Cd4S3Se (space group Pm)
functional: DFT (PBEsol)
volume: 26 Å³/atom

Sr2SnS4 (space group Ama2), -2% uniaxial strain along [100]
functional: r2SCAN meta-GGA
longest distance from S to its first shell of neighbours: 2.427 Å
mean transverse strain: 0.737 %

rock-salt PbTe (space group Fm-3m)
functional: MACE-MPA-0 (machine-learned potential)
volume: 35 Å³/atom
measured: volume = 33.61 Å³/atom (298 K, diffraction)

SnSi3O8 (space group P3), (0001) plane strained biaxially by -1.5%
functional: DFT (PBEsol)
volume: 17 Å³/atom

Al4P3As (space group R3m), +6.75% [1-100]/[0001] shear strain
functional: DFT (PBE)
computed smallest direct gap: 1.892 eV

WMo3S8 (space group Pmm2)
functional: rev-vdW-DF2
hole mass (harmonic mean over directions): 0.742 m_e

V3Nb3Si2 (space group R32), keeping the Ta3Nb3Si2 lattice
functional: r2SCAN meta-GGA
density of states within about 0.2 eV of the Fermi level: 1.417 states/eV per atom

Sr2HfZrO6 (space group I4/m), +1.6% biaxial strain in the (001) plane
functional: r2SCAN meta-GGA
volume: 14 Å³/atom

Y2Sc2InN5 (space group R3m)
functional: DFT (PBEsol)
lattice constant a: 3.314 Å
lattice constant c: 40.02 Å
density: 5.921 g/cm³
mean distance to the nearest neighbour: 2.314 Å
shortest distance from Y to its first shell of neighbours: 2.358 Å
longest distance from Y to its first shell of neighbours: 2.399 Å

La2CoHfO6 (space group Fm-3m), keeping the La2CoTiO6 lattice
functional: r2SCAN meta-GGA
magnetic moment: 0.1 μB/atom

Ta2CSi (space group R-3m)
functional: DFT (PBEsol)
density of states within about 0.2 eV of the Fermi level: 0.641 states/eV per atom
mean Fermi velocity: 5.194 10⁵ m/s

Na3NbSe4 (space group I-43m)
functional: PET-OMat-S (machine-learned potential)
formation energy: -1.0 eV/atom

VZrCN (space group P3m1)
functional: SevenNet-0 (machine-learned potential)
formation energy: -0.7 eV/atom

CoNi4Si10 (space group C2/m)
functional: MACE-MPA-0 (machine-learned potential)
bulk modulus: 176 GPa

VTiCoSi2 (space group I-4m2)
functional: DFT (PBE)
magnetic moment: 0.4 μB/atom

CdGe2CuO4 (space group Pmm2), 6 GPa
functional: PBE+D3(BJ)
density of states within about 0.2 eV of the Fermi level: 0.402 states/eV per atom

IrPtAgAl (space group P4mm), keeping the CoPtAgAl lattice
functional: DFT (PBE)
mean distance to the nearest neighbour: 2.609 Å
mean distance from the Ir site to its 12 nearest neighbours: 2.713 Å

WS2 (space group P63/mmc), (0001) biaxial strain, ε_∥ = +3%, ε_⊥ = 0
functional: GW (G0W0 from LDA)
computed band gap: 1.2 eV
measured: unstrained WS2 (2H, P63/mmc): band gap = 1.35 eV

Ti3VO8 (space group P-4m2), +3% uniaxial strain along [001]
functional: DFT (PBE)
volume: 12 Å³/atom

PbSi4CGe4 (space group R3m)
functional: LDA+SOC
remark: doubtful: it includes the strain energy of another functional's geometry
formation energy: 0.4 eV/atom

Ge3Si3N8 (space group C2), (001) biaxial strain, ε_∥ = +3%, ε_⊥ = 0
functional: DFT (PBEsol)
computed band gap: 2.3 eV

PbCdSSe (space group P63mc), under uniaxial strain of -0.75% in the [0001] direction
functional: PET-OMat-S (machine-learned potential)
volume: 30 Å³/atom

CoFePt2Ni4 (space group Pmmm), +0.8% biaxial strain in the (001) plane
functional: EAM (force field)
energy relative to the unstrained cell: 0.646 meV/atom
mean in-plane stress, positive in tension: 1.076 GPa

Mo3Nb3Al2C4 (space group P-3m1), under uniaxial strain of -1% in the [11-20] direction
functional: DFT (PBE)
mean transverse strain: 0.267 %

SiC (space group I-4m2), (001) plane strained biaxially by -1%
functional: PBE+D3(BJ)-ATM
volume: 10 Å³/atom
measured: unstrained SiC (24-layer polytype, R3m): volume = 10.37 Å³/atom (diffraction)

ZnSiS3 (space group R3c)
functional: DFT (PBE)
formation energy: -0.4 eV/atom

SnWO5 (space group Amm2)
functional: PET-OMat-S (machine-learned potential)
volume: 15 Å³/atom

LaRu3Si2 (space group P6/mmm), (0001) plane strained biaxially by +4.5%
functional: DFT (PBE)
volume: 17 Å³/atom
measured: unstrained LaRu3Si2 (P63/m): volume = 16.55 Å³/atom (diffraction)

Fe2CoPt2Ir3 (space group Pmm2)
functional: DFT (PBEsol)
lattice constant a: 3.708 Å
lattice constant b: 3.798 Å
lattice constant c: 7.523 Å
density: 17.82 g/cm³
mean distance to the nearest neighbour: 2.607 Å
shortest distance from Fe to its first shell of neighbours: 2.575 Å

Ge3S2Se (space group P-3m1)
functional: r2SCAN meta-GGA
elastic constant C44: 69.01 GPa
Poisson's ratio (Hill average): 0.192
longitudinal speed of sound in a polycrystal: 5.247 km/s
transverse speed of sound in a polycrystal: 3.241 km/s
elastic Debye temperature: 389.1 K

CoB (space group Pnma)
functional: DFT-LDA
remark: doubtful
density of states within about 0.2 eV of the Fermi level: 0.167 states/eV per atom

MgCl2, 2D form
functional: WC
formation energy: -1.9 eV/atom